ScCuNiSn (No. 216) | PET-OMat-S (machine-learned potential) | longitudinal wave velocity of the polycrystalline aggregate: 4.809 km/s | transverse sound velocity vt of the polycrystalline aggregate: 2.415 km/s | Debye temperature (elastic): 321.4 K
Pt4Ge4TeS3 (No. 146) | DFT (PBEsol) | longitudinal wave velocity of the polycrystalline aggregate: 4.929 km/s | transverse sound velocity vt of the polycrystalline aggregate: 2.751 km/s | Debye temperature (elastic): 349.4 K
RbScF2BrCl (No. 139) | DFT (PBEsol) | longitudinal wave velocity of the polycrystalline aggregate: 4.632 km/s | transverse sound velocity vt of the polycrystalline aggregate: 2.534 km/s | Debye temperature (elastic): 292.4 K
Ba2MgCd3Ge4 (No. 21) | DFT (PBEsol) | longitudinal wave velocity of the polycrystalline aggregate: 3.724 km/s | transverse sound velocity vt of the polycrystalline aggregate: 2.060 km/s | Debye temperature (elastic): 236.4 K
Mg2Cd2Zn2Te5Se (No. 5) | DFT (PBEsol) | longitudinal wave velocity of the polycrystalline aggregate: 3.564 km/s | transverse sound velocity vt of the polycrystalline aggregate: 1.756 km/s | Debye temperature (elastic): 187.8 K
Nb2CuAg3 (No. 187) | HSE06 hybrid DFT | longitudinal wave velocity of the polycrystalline aggregate: 4.881 km/s | transverse sound velocity vt of the polycrystalline aggregate: 2.657 km/s | Debye temperature (elastic): 347.7 K
Ta6W4CuRh (No. 139) | DFT (PBEsol) | longitudinal wave velocity of the polycrystalline aggregate: 4.547 km/s | transverse sound velocity vt of the polycrystalline aggregate: 2.137 km/s | Debye temperature (elastic): 283.2 K
Sc2Pt4ZnCd (No. 65) | DFT (PBEsol) (remark: doubtful: it relaxed to a cell whose proportions differ from the given one's by over 8%) | longitudinal wave velocity of the polycrystalline aggregate: 4.489 km/s | transverse sound velocity vt of the polycrystalline aggregate: 2.360 km/s | Debye temperature (elastic): 311.9 K
TiTaMoAl (No. 216) | DFT (PBEsol) | longitudinal wave velocity of the polycrystalline aggregate: 5.289 km/s | transverse sound velocity vt of the polycrystalline aggregate: 2.433 km/s | Debye temperature (elastic): 323.9 K
Zr3Pt (No. 223) | HSE03 | longitudinal wave velocity of the polycrystalline aggregate: 4.235 km/s | transverse sound velocity vt of the polycrystalline aggregate: 1.654 km/s | Debye temperature (elastic): 205.5 K
BaSrPd2Ge6 (No. 38) | r2SCAN meta-GGA | longitudinal wave velocity of the polycrystalline aggregate: 4.306 km/s | transverse sound velocity vt of the polycrystalline aggregate: 2.324 km/s | Debye temperature (elastic): 278.8 K
ScNbMn2 (No. 123) | DFT (PBEsol) | longitudinal wave velocity of the polycrystalline aggregate: 5.642 km/s | transverse sound velocity vt of the polycrystalline aggregate: 2.812 km/s | Debye temperature (elastic): 384.3 K
BaSrCu3O5 (No. 38) | DFT (PBEsol) | longitudinal wave velocity of the polycrystalline aggregate: 5.334 km/s | transverse sound velocity vt of the polycrystalline aggregate: 2.783 km/s | Debye temperature (elastic): 386.3 K
TiCo4Pt (No. 216) | EAM (force field) | longitudinal wave velocity of the polycrystalline aggregate: 5.378 km/s | transverse sound velocity vt of the polycrystalline aggregate: 2.662 km/s | Debye temperature (elastic): 382.5 K
Cs3TeO4Cl (No. 215) | MACE-MPA-0 (machine-learned potential) | longitudinal wave velocity of the polycrystalline aggregate: 2.360 km/s | transverse sound velocity vt of the polycrystalline aggregate: 1.307 km/s | Debye temperature (elastic): 138.6 K
YScB4 (No. 47), 1/1 superlattice | DFT (PBEsol) | longitudinal wave velocity of the polycrystalline aggregate: 9.592 km/s | transverse sound velocity vt of the polycrystalline aggregate: 6.194 km/s | Debye temperature (elastic): 913.8 K
K2Au2Se3S (Amm2) | DFT (PBEsol) | longitudinal wave velocity of the polycrystalline aggregate: 2.608 km/s | transverse sound velocity vt of the polycrystalline aggregate: 1.405 km/s | Debye temperature (elastic): 156.9 K
NaBaBi (No. 216) | PET-OMat-S (machine-learned potential) | longitudinal wave velocity of the polycrystalline aggregate: 2.547 km/s | transverse sound velocity vt of the polycrystalline aggregate: 1.300 km/s | Debye temperature (elastic): 122.7 K
Hf3TaPd2Sb6 (No. 42) | DFT (PBEsol) | longitudinal wave velocity of the polycrystalline aggregate: 4.033 km/s | transverse sound velocity vt of the polycrystalline aggregate: 1.968 km/s | Debye temperature (elastic): 238.3 K
TaPtAl (F-43m) | SevenNet-0 (machine-learned potential) | longitudinal wave velocity of the polycrystalline aggregate: 4.233 km/s | transverse sound velocity vt of the polycrystalline aggregate: 1.601 km/s | Debye temperature (elastic): 203.9 K
BaMgAuGa2 (No. 44) | DFT (PBEsol) | longitudinal wave velocity of the polycrystalline aggregate: 3.594 km/s | transverse sound velocity vt of the polycrystalline aggregate: 1.960 km/s | Debye temperature (elastic): 228.9 K
PdAu7 (Fm-3m) | EAM (force field) | longitudinal wave velocity of the polycrystalline aggregate: 3.382 km/s | transverse sound velocity vt of the polycrystalline aggregate: 1.284 km/s | Debye temperature (elastic): 169.7 K
full-Heusler TiRu2Ge | PET-OMAD-S (machine-learned potential) | longitudinal wave velocity of the polycrystalline aggregate: 6.327 km/s | transverse sound velocity vt of the polycrystalline aggregate: 3.581 km/s | Debye temperature (elastic): 497.3 K; vs experiment: Debye temperature 487 K (polycrystal, calorimetric, low-temperature heat capacity)
Th3P4-type Ti3N4 | DFT (PBEsol) | longitudinal wave velocity of the polycrystalline aggregate: 9.131 km/s | transverse sound velocity vt of the polycrystalline aggregate: 5.273 km/s | Debye temperature (elastic): 849.4 K